Simulation summary

1. triclinic Sb8Se5STe6 in P1: PET-OMAD-S+D3(BJ) (machine-learned potential) cell volume per atom 27 Å3/atom
2. orthorhombic ScGeSi in F222: GGA-PBE lattice constant a 5.257 Å, unit-cell parameter b 5.258 Å, c lattice constant 16.31 Å, ρ 4.293 g/cc, mean distance to the closest neighbouring atom 2.568 Å, average bond length from Sc to its 12 closest atoms 3.069 Å
3. hexagonal HCdOCl in P63mc, (11-20) slab, 9.1 Å thick: r2SCAN+rVV10 (remark: doubtful: it includes the strain energy of another functional's geometry) surface energy γ 0.6 J/m2
4. orthorhombic Ag2Se in P212121, (100) slab, 9.0 Å thick: GGA-PBEsol ionization potential (IP) 5.3 eV
5. PbSeO3, isolated sheet: GGA-PBE mh* (harmonic average over directions) 2.593 mₑ
6. rhombohedral ScInO3 in R32: r²SCAN mh* (harmonic average over directions) 1.439 mₑ
7. monoclinic ordered Mg0.4Zn0.6O in Cm, Fe atom occupying a Zn lattice site (site 2 of 3), 1/9 substitution: SCAN (remark: doubtful: it includes the strain energy of another functional's geometry) substitution energy 1.0 eV
8. rhombohedral NaAgClBr in R3m, neutral Br-on-Ag antisite, 28-atom supercell, elemental reference states: optB86b-vdW (remark: doubtful: it includes the strain energy of another functional's geometry) E_f 1.0 eV
9. inverse Heusler Mn2CoSi, (110) slab, 7.9 Å thick: SevenNet-l3i5 (machine-learned potential) surface energy γ 2.0 J/m2
10. orthorhombic ordered NiGe0.5Si0.5 in Pmn21, (100) slab, 5.1 Å thick: optB88-vdW vacuum work function 4.5 eV
11. cubic Y4PS3 in Pm-3m: AM05 electronic density of states near the Fermi level (within about 0.4 eV) 0.367 states/eV per atom
12. orthorhombic VSn2 in Fddd, (010) slab, 7.1 Å thick: GGA-PBE electronic density of states near the Fermi level (within about 0.2 eV) 0.911 states/eV per atom
13. ZrBeSi in P63/mmc, (11-20) surface, 9.3 Å film: revTPSS vacuum work function 4.4 eV
14. monoclinic Na6Cl5Br in C2/m, neutral Br-on-Cl antisite (site 1 of 3), 36-atom supercell, elemental reference states: GGA-PBEsol E_f 0.4 eV
15. tetragonal Cs2TiBrCl5 in I4mm: LDA (remark: doubtful) me* 1.83 mₑ
16. rock salt ZrN in Fm-3m: LDA electronic density of states near the Fermi level (within about 0.4 eV) 0.337 states/eV per atom
17. face-centered cubic Pd, (111) slab, 6.8 Å thick: GGA-PBE electronic density of states near the Fermi level (within about 0.2 eV) 2.547 states/eV per atom
18. orthorhombic Ta2O5 in Pmmn, (010) slab, 19.5 Å thick: GGA-PBEsol surface energy γ 0.8 J/m2
19. ZrPtSi2 in Pmn21, (100) surface, 4.1 Å film: GGA-PBEsol electronic density of states near the Fermi level (within about 0.2 eV) 0.455 states/eV per atom
20. Ta2Mo in Fmmm: PET-MAD-S 1.6 (machine-learned potential) cell volume per atom 17 Å3/atom
21. MnP-type PdSi in Pnma, (100) slab, 11.1 Å thick: r²SCAN electronic density of states near the Fermi level (within about 0.2 eV) 0.359 states/eV per atom
22. zinc blende CdS in F-43m: GGA-PBE cell volume per atom 26 Å3/atom; vs experiment: volume = 24.81 Å³/atom (diffraction)
23. monoclinic Ta8NbWC10 in P2/m: r²SCAN formation enthalpy -0.6 eV atom⁻¹
24. theta-Al2O3, (100) slab, 11.4 Å thick: HSE06@PBE ionization potential (IP) 8.2 eV